DFT results

Calculations on a neutral native In interstitial (In_i) in In4N3P (space group #215) (32-atom cell, chemical potentials of the pure elements) with r²SCAN+D4 yield a formation energy E_f of 2.38 eV.
Calculations on a neutral B vacancy defect (Vac_B) in NiB (space group #63) (24-atom cell, B-rich growth conditions) with GGA-PBE yield a formation energy E_f of 0.15 eV.
Calculations on Zr5CN4 (space group #12) with GGA-PBEsol yield a density of states N(E) averaged over approximately E_F ± 0.2 eV of 0.303 states/eV per atom.
With LDA, we obtain for ZnGeO3 (space group #12) a cell volume per atom of 10.1 Å^3/atom.
Calculations on a neutral Ga vacancy in zinc-blende GaP (space group F-43m) (32-atom cell, P-rich) with PBE+D3(BJ) (remark: doubtful: it includes the strain energy of another functional's geometry) yield a formation energy E_f of 3.73 eV.
Calculations on the (11-20) surface of alpha-LiAlO2 (space group R-3m) (4.2 Å film) with GGA-PBE yield an EA of 2.77 eV.
With TPSS, we obtain for a neutral Sc vacancy defect (Vac_Sc) (site 1 of 3) in Sc5InN6 (space group #164) (calculated in a cell of 36 atoms) (remark: doubtful: the moment doesn't fit the electron count, so bands are partly filled on this k-mesh) a total spin moment m_s of the cell of 1.625 μB and a largest on-site spin moment of 0.160 μB.
With GGA-PBEsol, we obtain for a neutral Ge vacancy defect (Vac_Ge) (6-fold site) in ordered Ge2.5Si0.5N4 (space group #166) (calculated in a cell of 28 atoms) a mean radial displacement of the defect's first coordination shell (positive outward) of 0.135 Å and a largest displacement magnitude among host-lattice atoms of 0.209 Å.
With PW91, we obtain for cubic Heusler Mn3Ge (remark: doubtful) a total magnetic moment per atom of 0.26 Bohr magnetons per atom. Measurements on Mn3Ge (D0_22, I4/mmm) find a saturation moment per atom of 0.23 μB (298 K, composition Mn3.4Ge).
Calculations on the (110) surface of W3Mo2 (space group I4/mmm) (4.4 Å film) with GGA-PBEsol (remark: doubtful) yield a density of states N(E) averaged over approximately E_F ± 0.2 eV of 0.969 states/eV per atom.
With MACE-MPA-0+D3(BJ) (machine-learned potential), we obtain for HfZrBr8 (space group P2) a cell volume per atom of 32.0 Å^3/atom.
With GGA-PBEsol, we obtain for W substituting for Ta in HfTaC2 (space group R-3m) (14.3% W) a density of states N(E) averaged over approximately E_F ± 0.4 eV of 0.278 states/eV per atom.
Calculations on a neutral Au interstitial in Au (space group Fm-3m) (27-atom cell, from the pure elements) with MACE-MPA-0 (machine-learned potential) yield a formation energy E_f of 4.84 eV.
Calculations on a sheet of TaTe2 (space group #194) (3-layer) with PBE+D3(BJ) yield a workfunction of 5.01 eV.
With MACE-MPA-0 (machine-learned potential), we obtain for a neutral H interstitial in Li5SbO5 (space group C2/m) (44-atom cell, from the pure elements) a formation energy E_f of 0.59 eV.
Calculations on ordered Al0.5In0.5N (space group #115) with PBEsol+D3 yield a Hill-averaged shear modulus G_H of 70.45 GPa, a polycrystalline Young's modulus (Hill) of 184.4 GPa, a highest Gamma-point phonon wavenumber of the calculated cell of 658.9 cm⁻¹, a mixing enthalpy with respect to F-43m InN and F-43m AlN of 54.04 meV per atom, a Voigt-Reuss-Hill Poisson ratio ν_VRH of 0.309 and a longitudinal acoustic velocity (polycrystalline average) of 6.791 km s⁻¹.
Calculations on a sheet of As2Sb2SeTe5 with HSE06@PBE (remark: doubtful) yield an ionisation energy of 4.81 eV.
With GGA-PBEsol, we obtain for Mg2CdZnO4(110) (space group #99) (8.8 Å slab) a theoretical electronic band gap of 1.22 eV.
Calculations on neutral antisite Cu on the Ag sublattice (Cu_Ag) in AgCuAl3 (space group #156) (30-atom cell, chemical potentials of the pure elements) with LDA (remark: doubtful: it includes the strain energy of another functional's geometry) yield a formation energy E_f of -0.24 eV.
With RPBE, we obtain for a neutral Al vacancy defect (Vac_Al) in ordered AlP0.5As0.5 (space group #115) (32-atom cell, chemical potentials of the pure elements) (remark: doubtful: it includes the strain energy of another functional's geometry) a formation energy E_f of 4.24 eV.
Calculations on a neutral Ga vacancy defect (Vac_Ga) (site 1 of 2) in GaAl2As3 (space group #156) (calculated in a cell of 36 atoms) with LDA (remark: doubtful) yield a total spin moment m_s of the cell of 0.368 μB and a largest on-site spin moment of 0.194 μB.
Calculations on Si substituting for B (site 2 of 4) in B2AlN3 (space group P3m1) (25% Si) with r²SCAN yield a total spin moment m_s of the cell of 0.939 μB and a largest on-site spin moment of 0.164 μB.
Calculations on Si5C(100) (space group #44) (7.1 Å slab) with GGA-PBE (remark: doubtful) yield a density of states N(E) averaged over approximately E_F ± 0.2 eV of 0.138 states/eV per atom.
Calculations on ordered Mg0.5Zn0.5O(11-20) (space group #166) (9.1 Å slab) with LDA yield a theoretical electronic band gap of 1.11 eV. Experimentally, Mg0.5Zn0.5O (alloy, P63mc) has a band gap of 4.5 eV (film).